| Formula | Symmetry | Case | Functional | Volume per atom [A^3/atom] | experiment |
|---|---|---|---|---|---|
| Hf2SnSe6 | C2/m, No. 12 | - | r2SCAN+rVV10 | 26.3 | - |
| Cd4Hg2SeTe5 | Cm, No. 8 | at 1 GPa | Stillinger-Weber (force field) | 32.1 | - |
| IrCo2PdSi4 | Pmmm | - | DFT (PBEsol) | 12.1 | - |
| CdGd3O | R-3m, No. 166 | - | r2SCAN meta-GGA | 22.6 | - |
| ordered Ta0.5Nb0.5N | P-3m1, No. 164 | -0.75% biaxial strain in the (11-20) plane | optB88-vdW | 10.9 | - |
| Ni3AgCuGa3 | Pmm2, No. 25 | at 4 GPa | PET-MAD-S 1.6 (machine-learned potential) | 12.6 | - |
| Eu2Co3RuSi4 | C222, No. 21 | - | DFT (PBEsol) | 15.3 | - |
| La3Y3P2As4 | C2, No. 5 | +1.5% uniaxial strain along [010] | SevenNet-0 (machine-learned potential) | 26.7 | - |
| ordered In0.875Ga0.125Se0.5S0.5 | P3m1, No. 156 | -3% biaxial strain in the (0001) plane | r2SCAN+D3(BJ) | 26.2 | - |
| ScRuSn5 | P4/mmm | - | r2SCAN meta-GGA | 22.8 | - |
| CaZn2O3 | Immm, No. 71 | - | SevenNet-l3i5 (machine-learned potential) | 12.0 | - |
| delafossite CuInO2 | R-3m, No. 166 | -1.5% uniaxial strain along [1-100] | r2SCAN meta-GGA | 13.7 | unstrained CuInO2 (R-3m): volume 13.60 Å³/atom (diffraction) |